Computed values

Within HSE06, Ag2Al2SSe3 in C2 (+3.6% uniaxial strain along [100], other dimensions held) is found to have a theoretical band gap of 2.34 eV. C4 Ge1 Pb1 Si4 in Cm, #8 was studied in PBEsol, where its density of states within about 0.2 eV of the Fermi level equals 0.132 states/eV per atom, its shear modulus (Hill average) equals 83.29 GPa, its Young's modulus (Hill average) equals 211.2 GPa, its Poisson's ratio (Hill average) equals 0.268, its longitudinal speed of sound in a polycrystal equals 6.931 km/s and its transverse speed of sound in a polycrystal equals 3.903 km/s. LaIrCo2 in R-3m (on the lattice of LaFeCo2) was studied in PBEsol, where its lowest optical phonon at the zone centre (negative if imaginary) equals 66.20 cm⁻¹. MgVI4 in R-3m was studied in HSE06+D3(BJ) (remark: doubtful: the k-points may have missed a band edge, or a crossing of bands), where its theoretical band gap equals 3.48 eV. Within r2SCAN+D3(BJ)-ATM, La2 Na1 O2 S4 Ta1 in P1, #1 (remark: doubtful) is found to have a mean electron mass of 1.02 electron masses. Within r2SCAN, InBNP in P3m1 (remark: without LO-TO splitting) is found to have a top optical phonon of 916 cm⁻¹. Within PBEsol, Rh1 V1 in Cmmm, #65 (+1.6% uniaxial strain along [001], other dimensions held) is found to have a lowest optical phonon at the zone centre (negative if imaginary) of 137.3 cm⁻¹. Br1 Sb2 Sc1 Se4 in C2/m, #12 was studied in r2SCAN, where its density equals 5.142 g/cm³, its mean distance to the nearest neighbour equals 2.775 Å, its lattice constant a equals 13.31 Å, its lattice constant b equals 3.890 Å, its lattice constant c equals 9.881 Å and its β of the conventional cell equals 120.3 °. Cu1 Pt1 Ti1 in P4/nmm, #129 was studied in PBEsol (remark: without LO-TO splitting), where its top optical phonon equals 289 cm⁻¹. Al2 In1 Pt9 in P-3m1, #164 was studied in r2SCAN, where its volume equals 15.2 Å³ per atom. Within r2SCAN, AuBe5-type ZrNi5 in F-43m, #216 is found to have a spin polarisation near the Fermi level of -55.14 % and a largest spin moment on one atom of 0.671 μB. Co1 Hf1 Ru1 Sc1 in F-43m, #216 was studied in HSE06, where its volume equals 15.9 Å³ per atom. Hf1 O1 Ti1 Zr1 in Immm, #71 was studied in HSE06, where its volume equals 16.0 Å³ per atom. Within PBEsol, Ru6Ge2Si in P-6 is found to have a lowest optical phonon at the zone centre (negative if imaginary) of 79.32 cm⁻¹. Within HSE06, cinnabar CdTe in P3121 is found to have a theoretical band gap of 0.99 eV. Experimentally, CdTe (zincblende, F-43m) has a band gap of 1.49 eV (298 K, direct). Hf2 S4 Sn1 Te2 in Cm, #8 was studied in r2SCAN-L (remark: doubtful: it includes the strain energy of another functional's geometry), where its energy of formation equals -1.08 eV per atom. ScCo2Sn in Fm-3m (+3% biaxial strain in the (001) plane, other dimensions held) was studied in r2SCAN, where its density of states within about 0.2 eV of the Fermi level equals 0.755 states/eV per atom, its mean Fermi velocity equals 2.890 10⁵ m/s, its spin polarisation near the Fermi level equals -31.18 %, its largest spin moment on one atom equals 1.044 μB, its energy relative to the unstrained cell equals 24.46 meV/atom and its mean in-plane stress, positive in tension equals 7.859 GPa. In experiments on unstrained ScCo2Sn (Fm-3m), the ordered moment is 0.55 μB (for Co, magnetization at 5 K). Pd1 Rh2 V1 in P4/mmm, #123 was studied in r2SCAN, where its resistivity at 300 K equals 26.4 μΩ cm. Within optB88-vdW, Cs1 F4 Tl1 Zn1 in I4mm, #107 (+2% uniaxial strain along [001]) is found to have an energy relative to the unstrained cell of 0.966 meV/atom and a uniaxial stress, positive in tension of 0.830 GPa. Within N12, body-centered cubic Pt is found to have a density of states within about 0.2 eV of the Fermi level of 0.998 states/eV per atom, a mean Fermi velocity of 6.565 10⁵ m/s and an energy relative to the fcc structure of 91.71 meV/atom. Within r2SCAN, Na2YBiTe3Se in Pm is found to have a static permittivity of 22.4. Within Stillinger-Weber (force field), Cd3 Hg1 S3 Te1 in R3m, #160 (remark: without LO-TO splitting) is found to have a top optical phonon of 360 cm⁻¹. Within BLYP, Li2 S2 Sc1 Se2 Y1 in P2/m, #10 is found to have a theoretical band gap of 1.62 eV. Within HISS, Ag2 Ga1 Si1 Sr1 in I4mm, #107 is found to have a theoretical band gap of 0.00 eV.